First-principles data

crystal & symmetry & case & functional & remark & result & experiment \\
\hline
AlCuCoTi & P4mm, tetragonal & (110) facet, 4.0 Å film & PBE & doubtful: it includes the strain energy of another functional's geometry & surface formation energy 1.58 J/m² & - \\
NbTaY$_2$O$_8$ & P1, triclinic & - & r2SCAN & - & calculated largest gap near E$_F$ 3.205 eV; calculated HOMO-LUMO energy gap ΔE$_{HL}$ 3.205 eV & - \\
HfSnO4 & C2/m & (110) surface, 11.3 Å film & PBE & - & IP 7.21 eV & - \\
AlBaSi & P$\bar{6}$m2, hexagonal & (11$\bar{2}$0) facet, 10.7 Å film & PBEsol & - & surface formation energy 0.93 J/m² & - \\
SnGeSi10 & Cm & - & PBE & - & bulk modulus B$_0$ 80 GPa & - \\
O3-CrKS$_2$ & - & (11$\bar{2}$0) facet, 7.2 Å film & PW91 & doubtful: it includes the strain energy of another functional's geometry & surface formation energy 0.51 J/m² & - \\
Sn$_2$ZrS$_6$ & - & nanosheet & r2SCAN & - & electron effective mass 0.73 m0 & - \\
GaTeCl & Pnnm, orthorhombic & - & r²SCAN+D3(BJ)-ATM & - & mean atomic volume 29.1 Å³/atom & volume 28.80 Å³/atom (diffraction) \\